{"compound": "AlBN₂", "space_group": "Pmm2, orthorhombic", "method": "rVV10", "average volume per atom [Å^3/atom]": 11.3}
{"compound": "VTiC2", "space_group": "P4/mmm", "method": "LDA", "N(E) within ~0.2 eV of EF [states/eV per atom]": 0.407, "avg. Fermi velocity vF [10⁵ m/s]": 4.414}
{"compound": "Rb", "space_group": "Im3̄m, cubic", "method": "optB88-vdW", "theoretical bandgap energy [eV]": 0.00, "measured": "band gap 0 eV (a metal, no gap)"}
{"compound": "L12 Ag₃In", "method": "PBEsol", "N(E) within ~0.2 eV of EF [states/eV per atom]": 0.290, "total energy with respect to the Cm structure [meV atom⁻¹]": -56.35}
{"compound": "In4AlP5", "space_group": "R3m", "method": "GFN1-xTB (tight binding)", "average volume per atom [Å^3/atom]": 25.4}
{"compound": "SbVSe₄", "space_group": "P6̄m2, hexagonal", "system": "AFM stacking of FM (101̄0) layers", "method": "PBE+D3(BJ)", "average volume per atom [Å^3/atom]": 22.0}
{"compound": "anatase-type SnO2", "space_group": "I41/amd", "system": "-1.2% biaxial strain in the (001) plane", "method": "r2SCAN", "effective mass of electrons [m_e]": 0.24, "measured": "unstrained SnO2 (P42/mnm): electron mass 0.3 m_e (density-of-states)"}
{"compound": "β-InSe", "method": "LDA", "remark": "doubtful: the gap is so narrow that the bands may be inverted", "directional harmonic mean hole mass ⟨1/mh*⟩⁻¹ [m_e]": 0.067, "measured": "InSe (hexagonal): hole mass 0.5 m_e (in the basal plane)"}
{"compound": "NaLiTi2O4", "space_group": "C2/m", "system": "+2% biaxial strain in the (001) plane, other dimensions held", "method": "LDA", "theoretical bandgap energy [eV]": 0.00}
{"compound": "H₂MnFeO₄", "space_group": "Pmc2₁, orthorhombic", "system": "at 6 gigapascals", "method": "PBEsol", "N(E) within ~0.4 eV of EF [states/eV per atom]": 0.410, "spin polarization near EF [%]": -33.51, "max. atomic spin moment ms [μB]": 3.395}
{"compound": "Fe₂Co₃Pt₇Cu₂", "space_group": "P4mm, tetragonal", "method": "EAM (force field)", "single-crystal elastic constant C44 [GPa]": 90.26, "νH": 0.373, "speed of sound (longitudinal, polycrystalline) [km s⁻¹]": 4.245, "S-wave velocity of the polycrystalline material [km s⁻¹]": 1.908, "elastic-constant Debye temperature TD [K]": 273.5}
{"compound": "ReRu₂Si", "space_group": "Fm3̄m, cubic", "method": "PET-OMat-S (machine-learned potential)", "remark": "without LO-TO splitting", "highest-frequency Γ mode without LO–TO splitting [cm-1]": 201}
{"compound": "Ba₂PtAuAs₂", "space_group": "P6̄m2, hexagonal", "system": "-0.75% (112̄0) biaxial strain", "method": "PBE", "average volume per atom [Å^3/atom]": 27.1}
{"compound": "Li₈ZrO₆", "space_group": "R3̄, rhombohedral", "system": "applied [112̄0]–[11̄00] shear of +3.6%", "method": "HSE06@PBE", "theoretical minimum direct band gap [eV]": 7.172}
{"compound": "VTaCSi", "space_group": "R3m, rhombohedral", "method": "MACE-MPA-0 (machine-learned potential)", "bulk modulus [GPa]": 176}
{"compound": "NaCrMn₃O₈", "space_group": "P1̄, triclinic", "method": "PBEsol", "ρ [g/cm^3]": 3.845, "mean nearest-neighbour distance [angstrom]": 1.945, "unit-cell parameter a [angstrom]": 5.627, "cell length b [angstrom]": 5.637, "cell length c [angstrom]": 6.586, "average distance from the Na site to its 6 nearest neighbors [angstrom]": 2.485}
{"compound": "MoIrSi", "space_group": "F4̄3m, cubic", "system": "at the lattice parameters of MoCoSi", "method": "LDA", "theoretical bandgap energy [eV]": 0.00}
{"compound": "HfZrBr8", "space_group": "P2", "method": "PBE", "theoretical bandgap energy [eV]": 2.80}
{"compound": "InGaB₂N₄", "space_group": "P3m1, trigonal", "method": "r2SCAN", "remark": "without LO-TO splitting", "highest-frequency Γ mode without LO–TO splitting [cm-1]": 1243}
{"compound": "FeB-type TiSi", "system": "-2.4% [100] uniaxial strain", "method": "PET-OMat-S (machine-learned potential)", "E_strain [meV atom⁻¹]": 4.425, "uniaxial stress (+ tensile, − compressive) [GPa]": -3.928}
{"compound": "Mg2Zn2S3Se", "space_group": "Amm2", "system": "-1% biaxial strain in the (100) plane", "method": "PBE", "largest S–ligand distance in the first coordination shell [angstrom]": 2.468, "lattice strain perpendicular to the (100) planes [%]": 0.797}
{"compound": "HfWV2O8", "space_group": "Pmmm", "method": "PBE", "formation energy [eV/atom]": -2.45}
{"compound": "BaSrTi₂O₆", "space_group": "P4/mmm, tetragonal", "system": "-1% [001] uniaxial strain", "method": "r2SCAN+D3(BJ)", "E_strain [meV atom⁻¹]": 1.133, "uniaxial stress (+ tensile, − compressive) [GPa]": -3.006}
{"compound": "RuCoNiSi₆", "space_group": "P3m1, trigonal", "system": "-1.5% (0001) biaxial strain", "method": "MACE-MPA-0 (machine-learned potential)", "average volume per atom [Å^3/atom]": 13.6}
{"compound": "Ti₃S₂Se₂Te₂", "space_group": "C2/m, monoclinic", "method": "LDA", "formation energy [eV/atom]": -1.20}
{"compound": "WMo₃S₈", "space_group": "Cm, monoclinic", "system": "+1.5% [001] uniaxial strain", "method": "PBE+D3(BJ)", "average volume per atom [Å^3/atom]": 17.4}
{"compound": "GeSi₃", "space_group": "P3m1, trigonal", "method": "PBE", "average volume per atom [Å^3/atom]": 21.3}
{"compound": "HfSSe", "space_group": "P3m1, trigonal", "system": "+4.5% [0001] uniaxial strain, lateral dimensions fixed", "method": "PBE+D3(BJ)", "lowest ω_opt(Γ) (< 0 if imaginary) [cm-1]": 105.0}
{"compound": "CuAl3", "space_group": "P4/mmm", "method": "PBEsol", "bulk modulus [GPa]": 106}
{"compound": "Cs3CuO", "space_group": "P63/mmc", "system": "-1% uniaxial strain along [1-100]", "method": "PBEsol", "theoretical minimum direct band gap [eV]": 1.588}
{"compound": "cubic perovskite PbSnO₃", "method": "r2SCANh", "theoretical bandgap energy [eV]": 2.98, "measured": "PbSnO3 (Fd-3m): band gap 2.8 eV (powder, UV-vis diffuse reflectance)"}
{"compound": "BaHfO₂F₂", "space_group": "R3m, rhombohedral", "method": "HSE06@PBE", "theoretical minimum direct band gap [eV]": 6.373}